Computed values

We ran r2SCAN+rVV10 on rhombohedral CrTlTe2 (R-3m) and found that its largest site-resolved magnetic moment is 3.28 Bohr magnetons, its magnetization is 0.32 T, its Fermi-level spin polarization magnitude is 85 % and its energetic preference for ferromagnetism over the lowest-lying alternative ordering is 17 meV per magnetic atom. When orthorhombic FeMnSi (Pnma) is calculated with r²SCAN, the largest site-resolved magnetic moment is 3.14 Bohr magnetons, the magnetization is 1.60 T, the Fermi-level spin polarization magnitude is 42 % and the energetic preference for ferromagnetism over the lowest-lying alternative ordering is 129 meV per magnetic atom. We ran r2SCANh on triclinic Sn5Zn6GdSb2As9S (P1) and found that its largest site-resolved magnetic moment is 7.03 Bohr magnetons and its magnetization is 0.13 T. We ran r2SCAN+U on triclinic Mo5VCa6O24 (P-1) (remark: the magnetic order is undecided) and found that its largest site-resolved magnetic moment is 0.62 Bohr magnetons, its magnetization is 0.03 T and its energetic preference for ferromagnetism over the lowest-lying alternative ordering is 0.0 meV per magnetic atom. When hexagonal Ga3CuCe2 (P6/mmm) is calculated with r²SCAN, the largest site-resolved magnetic moment is 0.95 Bohr magnetons, the magnetization is 0.00 T, the Fermi-level spin polarization magnitude is 14 % and the energetic preference for ferromagnetism over the lowest-lying alternative ordering is -32 meV per magnetic atom. We ran r²SCAN on Ti3V2Ru2 (R-3m) and found that its largest site-resolved magnetic moment is 0.65 Bohr magnetons, its magnetization is 0.00 T, its Fermi-level spin polarization magnitude is 0.00 % and its energetic preference for ferromagnetism over the lowest-lying alternative ordering is -14 meV per magnetic atom. When tetragonal MoBaO3 (P4/mmm) is calculated with r2SCAN+U, the largest site-resolved magnetic moment is 1.04 Bohr magnetons, the magnetization is 0.00 T and the energetic preference for ferromagnetism over the lowest-lying alternative ordering is -133.9 meV per magnetic atom. When rhombohedral Zr19O4N17 (R3m) is calculated with r²SCAN (remark: the magnetic order is undecided), the largest site-resolved magnetic moment is 0.15 Bohr magnetons, the magnetization is 0.01 T and the Fermi-level spin polarization magnitude is 30 %. We ran r²SCAN on FeNi15Cu4 (P21/m) (remark: the magnetic order is undecided) and found that its largest site-resolved magnetic moment is 3.13 Bohr magnetons, its magnetization is 0.73 T, its Fermi-level spin polarization magnitude is 69 % and its energetic preference for ferromagnetism over the lowest-lying alternative ordering is 1 meV per magnetic atom. When CrTe2 (P3m1) is calculated with r2SCAN+rVV10, the largest site-resolved magnetic moment is 3.15 Bohr magnetons, the magnetization is 0.05 T, the Fermi-level spin polarization magnitude is 1 % and the energetic preference for ferromagnetism over the lowest-lying alternative ordering is -12.7 meV per magnetic atom. Experiment gives CrTe2 (P-3m1) a saturation moment per atom of 0.7 μB (magnetisation). When triclinic V8Lu3PO24 (P1) is calculated with HSE, the largest site-resolved magnetic moment is 0.75 Bohr magnetons, the magnetization is 0.00 T and the energetic preference for ferromagnetism over the lowest-lying alternative ordering is -2.1 meV per magnetic atom. We ran r2SCAN+U+rVV10 on rhombohedral Mo2Ni6Sb2O17 (R32) (remark: the magnetic order is undecided) and found that its largest site-resolved magnetic moment is 1.71 Bohr magnetons, its magnetization is 0.15 T and its energetic preference for ferromagnetism over the lowest-lying alternative ordering is -8 meV per magnetic atom. When O3-NaCrO2 (R-3m) is calculated with HSE, the largest site-resolved magnetic moment is 2.47 Bohr magnetons, the magnetization is 0.00 T and the energetic preference for ferromagnetism over the lowest-lying alternative ordering is -25 meV per magnetic atom. We ran r²SCAN on Fe2Ir3 (R-3m) and found that its largest site-resolved magnetic moment is 3.08 Bohr magnetons, its magnetization is 0.00 T, its Fermi-level spin polarization magnitude is 0.00 % and its energetic preference for ferromagnetism over the lowest-lying alternative ordering is -61 meV per magnetic atom. We ran r²SCAN on cubic Co4MgPr (F-43m) (remark: 4f moments left out) and found that its largest site-resolved magnetic moment is 1.72 Bohr magnetons, its magnetization is 0.72 T, its Fermi-level spin polarization magnitude is 65 % and its energetic preference for ferromagnetism over the lowest-lying alternative ordering is 37 meV per magnetic atom. When tetragonal ZnPdTi6 (P4mm) is calculated with r2SCAN+rVV10, the largest site-resolved magnetic moment is 0.66 Bohr magnetons, the magnetization is 0.00 T, the Fermi-level spin polarization magnitude is 0.00 % and the energetic preference for ferromagnetism over the lowest-lying alternative ordering is -7 meV per magnetic atom.